DFT results

formula  symmetry  system  method  remark  result  expt.
In4Te2SeS  I-4m2  +4.5% biaxial strain in the (001) plane  PBEsol  -  calculated band gap 0.0 eV  -
rutile-type zirconium oxide  P4$_{2}$/mnm  +1.2% biaxial strain in the (100) plane  PBE  -  energy relative to the unstrained cell 3.130 meV/atom; mean in-plane stress, positive in tension 3.340 GPa  -
Ni$_{3}$FeB$_{2}$  Fmm2  -  r2SCAN  not the ground state  calculated band gap 0.0 eV  -
TaSiC2  R3m  -  MACE-MPA-0 (machine-learned potential)  -  elastic constant C44 42.22 GPa  -
NiMo3  P2/m  -  PBEsol  -  volume 14 Å³ per atom  -
Sn$_{2}$LaKS$_{6}$  P4/mmm  -  PW91  -  density of states within about 0.2 eV of the Fermi level 0.210 states/eV per atom  -
Mg$_{2}$SiO$_{4}$ (dimagnesium silicate)  P$\bar{3}$m1  -  MACE-MPA-0 (machine-learned potential)  without LO-TO splitting  top optical phonon 916 cm⁻¹  Mg2SiO4 (spinel, Fd-3m): highest zone-centre phonon 837 cm⁻¹ (powder, micro-Raman)
In$_{6}$ZnSiN$_{8}$  P3m1  -  SevenNet-0 (machine-learned potential)  -  bulk modulus 125 GPa  -
Rh$_{2}$FeCr  Pmmm  -  r2SCAN  -  net moment 1.3 μB per atom  -
ZrSi$_{5}$C$_{6}$  P31m  -  PBEsol  -  mean electron mass 0.55 electron masses  -
FeCsTe$_{2}$  C2/c  -  PBE  -  density 4.645 g/cm³; mean distance to the nearest neighbour 2.888 Å; lattice constant a 8.396 Å; lattice constant b 13.46 Å; lattice constant c 6.014 Å; β of the conventional cell 110.9 °  -
anatase TiO2  I41/amd  +2% uniaxial strain along [110]  PBE  -  calculated smallest direct gap 2.275 eV  unstrained TiO2 (anatase, I41/amd): smallest direct gap 3.5 eV